Calculated properties

Crystal  Functional  Longitudinal wave velocity of the polycrystalline aggregate [km/s]  Speed of sound (shear waves, polycrystal) [km/s]  Elastic-constant Debye temperature T_D [K]  observed
cubic zinc sulfide  LDA  5.554  2.873  359.1  longitudinal speed of sound = 5.38 km/s (sphalerite, isotropic polycrystalline average), transverse speed of sound = 2.78 km/s (from the shear modulus and density), Debye temperature = 315 K (cubic, 300 K)